r2SCAN+rVV10 predicts that Y2SeS2 (Immm) has a κ_L along the highest-κ direction at 300 K (r2SCAN, BTE) of 11.07 W/(m K).

r2SCAN predicts that GaMg₂PN₄ (Pmn2₁, no. 31) has a κ_L along the highest-κ direction at 300 K (r2SCAN, BTE) of 50.48 W/(m K).

r2SCAN gives sodium disilicate (Pbcn, no. 60) (temperature: 300) a κ_L along the highest-κ direction at 300 K (r2SCAN, BTE) of 3.00 W/(m K), an average LTC at 300 K excluding isotope scattering, from r2SCAN Boltzmann transport calculations of 2.73 W/(m K), a fractional four-phonon contribution to the inverse lifetime of heat-carrying phonons at 300 K from Boltzmann transport theory at the r2SCAN level of 27.8 %, a mean free path above which phonons carry half of the heat at 300 K (Boltzmann transport, r²SCAN) of 6.2 nm, a κ_lat along the a axis at 300 K from the phonon Boltzmann equation in r2SCAN of 2.63 W/(m K) and a lattice contribution to the thermal conductivity along b at 300 K (Boltzmann transport, r2SCAN meta-GGA) of 3.00 W/(m K).

r2SCAN+rVV10 predicts that the magnesium mercury cadmium sulfide MgHg₂CdS₄ (I4̄2m, no. 121) has a κ_L along the highest-κ direction at 300 K (r2SCAN, BTE) of 1.10 W/(m K).

r2SCAN gives Al₁₁O₁₅N (P1, no. 1) a κ_L along the highest-κ direction at 300 K (r2SCAN, BTE) of 30.19 W/(m K) and a lattice thermal conductivity enhancement on isotopic purification at 300 K (r2SCAN) of 0.05 %.

r2SCAN+rVV10 predicts that GaCd₂AgSe₂S₂ (Cm, no. 8) has a κ_L along the highest-κ direction at 300 K (r2SCAN, BTE) of 1.19 W/(m K).

r2SCAN+rVV10 predicts that the magnesium beryllium selenide MgBeSe₂ (I4̄2d, no. 122) has a κ_L along the highest-κ direction at 300 K (r2SCAN, BTE) of 19.42 W/(m K).

r2SCAN predicts that the silver zinc indium telluride AgZn₂InTe₄ (I4̄, no. 82) (temperature: 300) has a κ_L along the highest-κ direction at 300 K (r2SCAN, BTE) of 3.83 W/(m K), an average LTC at 300 K excluding isotope scattering, from r2SCAN Boltzmann transport calculations of 3.83 W/(m K), a fractional four-phonon contribution to the inverse lifetime of heat-carrying phonons at 300 K from Boltzmann transport theory at the r2SCAN level of 22.2 %, a mean free path above which phonons carry half of the heat at 300 K (Boltzmann transport, r²SCAN) of 142.5 nm, a κ_lat along the a axis at 300 K from the phonon Boltzmann equation in r2SCAN of 3.83 W/(m K) and a lattice contribution to the thermal conductivity along b at 300 K (Boltzmann transport, r2SCAN meta-GGA) of 3.83 W/(m K).

r2SCAN gives ordered Ga₀.₈₇₅Al₀.₁₂₅As (F4̄3m, no. 216) a κ_L along the highest-κ direction at 300 K (r2SCAN, BTE) of 33.20 W/(m K).

r2SCAN predicts that Na2O (Fm-3m) has a κ_L along the highest-κ direction at 300 K (r2SCAN, BTE) of 9.96 W/(m K).

r2SCAN predicts that cristobalite-type germanium oxide (P4₁2₁2, no. 92) (temperature: 300, grain: 1) has a κ_L along the highest-κ direction at 300 K (r2SCAN, BTE) of 8.87 W/(m K), an average LTC at 300 K excluding isotope scattering, from r2SCAN Boltzmann transport calculations of 6.66 W/(m K), a fractional four-phonon contribution to the inverse lifetime of heat-carrying phonons at 300 K from Boltzmann transport theory at the r2SCAN level of 34.9 %, a mean free path above which phonons carry half of the heat at 300 K (Boltzmann transport, r²SCAN) of 14.8 nm, a κ_lat along the a axis at 300 K from the phonon Boltzmann equation in r2SCAN of 5.44 W/(m K) and a lattice contribution to the thermal conductivity along b at 300 K (Boltzmann transport, r2SCAN meta-GGA) of 5.44 W/(m K). Experimentally, GeO2 (P42/mnm) has a thermal conductivity of 52.9 W/(m K) (film, 1100 nm, along c, 300 K, time-domain thermoreflectance).

r2SCAN gives the zinc indium gallium telluride ZnInGaTe₄ (I4̄, no. 82) a κ_L along the highest-κ direction at 300 K (r2SCAN, BTE) of 4.62 W/(m K).

r2SCAN+rVV10 gives chalcopyrite CdSiAs2 (I-42d) a κ_L along the highest-κ direction at 300 K (r2SCAN, BTE) of 7.68 W/(m K).

r2SCAN predicts that ordered BeTe₀.₇₅Se₀.₂₅ (P4̄m2, no. 115) has a κ_L along the highest-κ direction at 300 K (r2SCAN, BTE) of 44.35 W/(m K) and a lattice thermal conductivity enhancement on isotopic purification at 300 K (r2SCAN) of 37.98 %.

r2SCAN+rVV10 predicts that BaSn3S4 (Pm) has a κ_L along the highest-κ direction at 300 K (r2SCAN, BTE) of 1.53 W/(m K).

r2SCAN+rVV10 gives Nd2GeI2 (P-3m1) a κ_L along the highest-κ direction at 300 K (r2SCAN, BTE) of 6.73 W/(m K).